Simulation summary

rhombohedral KBiTi2O6 (R3) was studied in DFT-PBEsol, where its median optical transition energy equals 5.460 eV.
Within r2SCAN-L, trigonal Ni3AgCu4In4 (P3m1) (remark: doubtful: it includes the strain energy of another functional's geometry) is found to have an enthalpy of formation of 0.06 eV/atom.
L12 HfIr3 (at 2 GPa) was studied in SCAN, where its cell volume per atom equals 14.6 Å^3/atom. Experimentally, HfIr3 (Pm-3m) at ambient pressure has a volume of 15.23 Å³/atom (diffraction).
Within DFT-r2SCAN, SiP2 (Pa-3) (on the lattice of GeP2) is found to have an electronic density of states near the Fermi level (within about 0.4 eV) of 0.130 states/eV per atom, a Hill-averaged shear modulus G_H of 63.97 GPa, an E_Hill of 143.3 GPa, an elastic stiffness c11 of 121.4 GPa, an elastic stiffness c12 of 33.50 GPa and an elastic stiffness c44 of 82.27 GPa.